Q: What does r²SCAN give for monoclinic Ba$_2$Cu$_2$Cd$_2$Te$_5$ (barium copper cadmium telluride) (C2/m)?
A: The transverse sound velocity v$_t$ of the polycrystalline aggregate is 1.641 km/s and the Debye temperature (elastic) is 172.0 K.

Q: What does GGA-PBEsol give for tetragonal Rh-Fe compound Rh$_5$Fe (P4/mmm) (at 5 GPa) (remark: not the ground state; doubtful)?
A: The spin-orbit-induced magnetic anisotropy energy (positive for an easy axis) is -0.029 meV/atom and the MAE per unit volume (positive for easy-axis anisotropy) is -0.356 MJ/m³.

Task: estimate the optB88-vdW result for monoclinic C$_6$Br$_6$ (P2$_1$/c) (on the lattice of C6I6) (remark: doubtful).
Answer: hole effective mass (harmonic mean over directions) 3.225 m0

Q: What does r²SCAN give for cubic FeBaO$_3$ (Pm$\bar{3}$m) (+1.2% uniaxial strain along [111])?
A: The magnetic moment per atom is 0.80 μ_B/atom.
Experiment gives unstrained FeBaO3 (cubic perovskite, Pm-3m) a saturation moment per atom of 0.7 μB (powder, in a saturating field, magnetisation).

Task: estimate the rigid-ion Morse (force field) result for trigonal Ba$_3$CaSn$_2$O$_8$ (barium calcium tin oxide) (P$\bar{3}$m1).
Answer: frequency of the lowest Γ-point optical mode (negative values denote imaginary frequencies) -77.27 cm-1

Task: estimate the r2SCAN+D3(BJ) result for cubic Rn (Im$\bar{3}$m).
Answer: average volume per atom 68.0 Å³ per atom

Task: estimate the GGA-PBEsol result for Sr2Fe2BiSbN (Cm).
Answer: crystallographic density D$_x$ 6.946 g/cm3, average distance from each atom to its closest neighbor 2.278 Å, lattice parameter along the a axis 11.76 Å, lattice parameter b 4.179 Å, length of lattice vector c 7.482 Å and conventional unit cell angle β 124.8 degrees

Task: estimate the r²SCAN result for monoclinic Ti$_2$Si$_2$O$_7$ (C2/m) (+0.75% uniaxial strain along [010]) (remark: doubtful: it relaxed to a cell whose proportions differ from the given one's by over 8%).
Answer: maximum site-projected spin moment 0.904 μ_B, strain-induced change in total energy 0.199 meV/atom and applied uniaxial stress (σ > 0 for tension) 0.926 GPa

Q: What does DFT-LDA give for monoclinic YAlN$_2$ (yttrium aluminum nitride) (C2/m)?
A: The hole effective mass (harmonic mean over directions) is 0.393 m0.

Q: What does LDA (VWN) give for rhombohedral Ta-Ru compound Ta$_3$Ru$_2$ (R$\bar{3}$m)?
A: The electronic DOS in a window of about ±0.2 eV centered on the Fermi energy is 1.003 states/eV per atom.

Q: What does HSE give for rhombohedral ZrMg$_2$GeO$_6$ (R3) (remark: doubtful)?
A: The hole effective mass (harmonic mean over directions) is 2.464 m0.

Task: estimate the r²SCAN result for PbSi4C (P3m1).
Answer: electronic DOS in a window of about ±0.4 eV centered on the Fermi energy 0.166 states/eV per atom

Q: What does HSE give for monoclinic ZrVMo$_2$N$_4$ (zirconium vanadium molybdenum nitride) (P2/m) (P2/m order with 67% unlike pairs) (remark: doubtful: it includes the strain energy of another functional's geometry)?
A: The energy per atom referenced to the P2/m-ordered phase with 44% unlike pairs is -4.195 meV/atom.

Task: estimate the MACE-MPA-0 (machine-learned potential) result for stannite SnCdCu$_2$Te$_4$ (-1.5% uniaxial strain along [100]).
Answer: average volume per atom 31.1 Å³ per atom

Q: What does r²SCAN give for tetragonal ZnCdTe$_2$ (zinc cadmium telluride) (P$\bar{4}$m2)?
A: The hole effective mass (harmonic mean over directions) is 0.225 m0.

Task: estimate the PET-OMAD-S+D3(BJ) (machine-learned potential) result for carbon dioxide-III (Cmce) (+1.2% uniaxial strain along [100]).
Answer: average volume per atom 15.0 Å³ per atom
Experimentally, unstrained CO2 (Pa-3) has a volume of 14.82 Å³/atom (150 K, diffraction).